Task: estimate the r²SCAN result for Hf₃MgNaN₅ (No. 8).
Answer: bulk modulus B 189 GPa

Q: What does r²SCAN give for aluminum oxide hydroxide (AlO(OH)) (No. 29)?
A: The bulk modulus B is 186 GPa.
When AlO(OH) (Pmn21) is measured, the bulk modulus is 152 GPa (powder, static compression).